{"formula": "TiV₃O₈", "sg": "Cmmm", "case": "N-on-O substitution (site 3 of 3), 1/16 substitution", "xc": "DFT (r2SCAN)", "energy of substitution [eV]": 3.19}
{"formula": "Zr3C2N", "sg": "P-31m", "case": "S substituting for C (site 1 of 3), 1 in 12", "xc": "SevenNet-l3i5 (machine-learned potential)", "energy of substitution [eV]": -1.41}
{"formula": "M'-type yttrium tantalate", "case": "neutral Ta interstitial, supercell of 24 atoms", "xc": "DFT (PBE)", "greatest distance moved by any host atom [angstrom]": 0.290}
{"formula": "WSeTe", "case": "Bi-on-W substitution in a sheet, 1/12 substitution", "xc": "DFT (PBEsol)", "total spin magnetic moment of the cell [μB]": 1, "largest on-site spin moment [μB]": 0.160}
{"formula": "MoB₄ (molybdenum tetraboride)", "sg": "Immm", "case": "neutral B-site vacancy, supercell of 40 atoms", "xc": "DFT (PBEsol)", "density of states N(E) averaged over approximately E_F ± 0.4 eV [states/eV per atom]": 0.186}
{"formula": "Bi₄S₄BrCl₃", "sg": "Pm", "xc": "PBE+D3(BJ)", "mean atomic volume [A^3/atom]": 25.7}
{"formula": "HfReSi", "sg": "P6̄2m", "case": "Ga-on-Si substitution (9-fold site), with 11.1% gallium", "xc": "AM05", "density of states N(E) averaged over approximately E_F ± 0.4 eV [states/eV per atom]": 0.367}
{"formula": "MnSb₂Se₄", "sg": "P1̄", "case": "neutral Se-site vacancy (site 4 of 4), supercell of 28 atoms", "xc": "HSEsol", "remark": "not the ground state", "total spin magnetic moment of the cell [μB]": 20, "largest on-site spin moment [μB]": 4.455}
{"formula": "t-tellurium", "xc": "DFT (LDA)", "mean atomic volume [A^3/atom]": 31.4, "observed": "volume 33.94 Å³/atom (diffraction)"}
{"formula": "Hf₃SSe₅", "sg": "P3m1", "case": "neutral S-site vacancy, supercell of 63 atoms", "xc": "DFT (PBE)", "calculated largest energy gap near the Fermi level [eV]": 0.338, "calculated electronic gap between occupied and empty levels [eV]": 0.000}
{"formula": "Ba₂NbSnO₆", "sg": "P4/mmm", "case": "neutral Ba-site vacancy, supercell of 30 atoms", "xc": "DFT (PBEsol)", "average outward movement of the atoms coordinating the defect site [angstrom]": 0.076, "greatest distance moved by any host atom [angstrom]": 0.140}
{"formula": "Sn₃Ge₂SiN₈", "sg": "Imm2", "case": "Ga-on-Ge substitution, 1/4 substitution", "xc": "MS2", "largest on-site spin moment [μB]": 0.098}
{"formula": "Mo4ReS10", "sg": "Cm", "case": "sheet, 1 layer", "xc": "DFT (r2SCAN)", "density of states N(E) averaged over approximately E_F ± 0.2 eV [states/eV per atom]": 0.318}
{"formula": "NbV₃Se₈", "sg": "C2/m", "xc": "DFT (PBEsol)", "net spin moment [μ_B/atom]": 0.30}
{"formula": "(010)-oriented SrSnS₃ surface", "sg": "Pnma", "case": "7.7 Å thin film", "xc": "DFT (PBEsol)", "E_vac − E_VBM [eV]": 5.50}
{"formula": "GeIn₂Te₄", "case": "As-on-Te substitution (3-fold site) in a sheet, 1/16 substitution", "xc": "DFT (PBEsol)", "remark": "doubtful", "energy of substitution [eV]": 0.99}
{"formula": "BaCaF₂Cl₂", "sg": "P4mm", "case": "S-on-F substitution, 1/8 substitution", "xc": "BLYP", "calculated largest energy gap near the Fermi level [eV]": 2.801, "calculated electronic gap between occupied and empty levels [eV]": 0.676}
{"formula": "(112̄0)-oriented PbSiC₂ surface", "sg": "P3m1", "case": "3.4 Å thin film", "xc": "hybrid DFT (HSE06)", "calculated E_g (direct) [eV]": 1.411}
{"formula": "(112̄0)-oriented GaAlSb₂ surface", "sg": "P3m1", "case": "8.7 Å thin film", "xc": "PBE+D3(BJ)", "calculated energy band gap [eV]": 0.95}
{"formula": "(100)-oriented In₃P₂As surface", "sg": "Imm2", "case": "4.2 Å thin film", "xc": "PBE0", "calculated energy band gap [eV]": 3.08}
{"formula": "(112̄0)-oriented NiCuAl₃ surface", "sg": "P3m1", "case": "8.1 Å thin film", "xc": "DFT (PBE)", "remark": "doubtful: it includes the strain energy of another functional's geometry", "surface energy per unit area [J/m^2]": 1.33}
{"formula": "BiMoN3", "sg": "P4mm", "case": "sheet, 2 layers", "xc": "DFT (LDA)", "remark": "doubtful", "vacuum work function [eV]": 8.70}
{"formula": "Al2AsP", "sg": "P-4m2", "case": "neutral Li interstitial, 64-atom cell, from the pure elements", "xc": "MACE-MPA-0+D3(BJ) (machine-learned potential)", "formation enthalpy [eV]": -0.43}
{"formula": "H₆AlO₄Cl", "sg": "C2/c", "case": "S-on-Cl substitution, 1/4 substitution", "xc": "PBE+D3(BJ)", "total spin magnetic moment of the cell [μB]": 1, "largest on-site spin moment [μB]": 0.848}
{"formula": "half-Heusler YAuSn", "sg": "F-43m", "case": "neutral Au vacancy, 24-atom cell, from the pure elements", "xc": "MACE-MPA-0 (machine-learned potential)", "formation enthalpy [eV]": 1.66}
{"formula": "BN", "sg": "P-6m2", "case": "neutral H interstitial, 36-atom cell, B-rich", "xc": "DFT (LDA)", "remark": "doubtful: it includes the strain energy of another functional's geometry", "formation enthalpy [eV]": 2.86}
{"formula": "In₂GaAlSb₂As₂", "sg": "Pmm2", "xc": "DFT (PBEsol)", "highest Γ-point phonon frequency of the simulation cell [cm-1]": 315.9, "alloy formation enthalpy from the Pmm2 parent compounds In₂GaAlSb₄ and In₂GaAlAs₄ [meV/atom]": 25.63}
{"formula": "ScN (scandium nitride)", "case": "(110) surface slab, thickness ~10 Å, Zr replacing the outermost Sc atoms", "xc": "DFT (PBEsol)", "avg. NN distance r_NN [angstrom]": 2.151, "thickness between the outermost atoms [angstrom]": 7.761, "substituent–host nearest-neighbor distance in the film [angstrom]": 2.111}
{"formula": "ZnTe (zinc telluride)", "sg": "P6₂22", "xc": "DFT (PBEsol)", "lattice parameter a [angstrom]": 4.255, "length of lattice vector c [angstrom]": 9.549}
{"formula": "(112̄0)-oriented ScGaMgO₄ surface", "sg": "R3m", "case": "5.0 Å thin film", "xc": "revTPSS", "calculated energy band gap [eV]": 3.13}
{"formula": "WMoS₃Se", "case": "atomically thin sheet", "xc": "DFT (PBEsol)", "remark": "doubtful", "E_vac − E_VBM [eV]": 5.86}
{"formula": "C54 titanium digermanide", "xc": "DFT (PBEsol)", "lattice parameter a [angstrom]": 4.992, "unit-cell parameter b [angstrom]": 8.526, "length of lattice vector c [angstrom]": 8.733, "D_calc [g/cm^3]": 6.902, "avg. NN distance r_NN [angstrom]": 2.609, "shortest nearest-neighbor distance [angstrom]": 2.609, "observed": "a = 8.611, b = 5.031, c = 8.789 Å (powder XRD, on the paper's own axes), density 6.69 g/cm³ (TiSi2 type, X-ray)"}